Simulation summary

Q: What does PET-OMAD-S (machine-learned potential) give for TiHfO4 (space group P-421m) (-1% uniaxial deformation along [100])?
A: The mean atomic volume is 11.3 Å³ per atom.

Q: What does r²SCAN give for a sheet of W3S4Se2 (+2.4% biaxial strain in its plane)?
A: The average electron effective mass is 0.28 m₀.

Q: What does GW (G₀W₀@PBE) give for AlGa3PAs3 (space group Amm2) (+1.6% uniaxial deformation along [010])?
A: The calculated band gap Eg is 1.32 eV.

Task: estimate the HSE result for a two-dimensional (2D) nanosheet of Bi2MnTe4.
Answer: highest spin moment of any atom 4.470 μB

Task: estimate the r2SCAN+rVV10 result for WSi3C4 (space group P3m1).
Answer: calculated band gap Eg 0.00 eV

Task: estimate the PET-OMat-S (machine-learned potential) result for Mn2CO (space group R-3m).
Answer: mean atomic volume 10.4 Å³ per atom

Task: estimate the GGA-PBEsol result for SnPbSe2 (space group Pmmm) (fixed PbSnS2 cell).
Answer: bulk modulus B 82 GPa

Task: estimate the GGA-PBE result for ZnCdMgTe3 (space group P3m1).
Answer: bulk modulus B 37 GPa

Q: What does GGA-PBE give for Zn5Cd2MgS8 (space group P3m1)?
A: The ρ is 3.947 g cm⁻³, the average nearest-neighbor distance is 2.390 angstrom, the unit-cell edge length a is 3.943 angstrom, the cell length c is 26.01 angstrom and the mean distance d_avg of the 4 nearest atoms from the S site is 2.425 angstrom.

Task: estimate the r²SCAN result for TaPb2FeS6 (space group Fm-3m).
Answer: total magnetic moment per atom 0.50 μB/atom

Task: estimate the GGA-PBE result for TaTi3Si4 (space group Pmmm).
Answer: mean atomic volume 15.0 Å³ per atom

Q: What does r²SCAN give for anatase TiO2 (space group I41/amd) (+2% biaxial strain in the (001) plane)?
A: The mean atomic volume is 11.5 Å³ per atom.
Measurements on unstrained TiO2 (I41/amd) find a volume of 11.35 Å³/atom (298 K, diffraction).

Task: estimate the GGA-PBEsol result for AlIn2P2As (space group I-4m2).
Answer: second-order elastic constant C13 54.03 GPa, second-order elastic constant C33 95.28 GPa and second-order elastic constant C44 43.43 GPa

Task: estimate the GGA-PBE result for Zn6S3Se2Te (space group P3m1).
Answer: enthalpy of formation -0.68 eV per atom

Task: estimate the revTPSS result for Al2GaBNSb3 (space group Amm2).
Answer: electronic density of states near the Fermi level (within about 0.2 eV) 0.210 states/eV per atom

Q: What does LDA give for In7Li (space group P-6m2)?
A: The mean atomic volume is 23.5 Å³ per atom.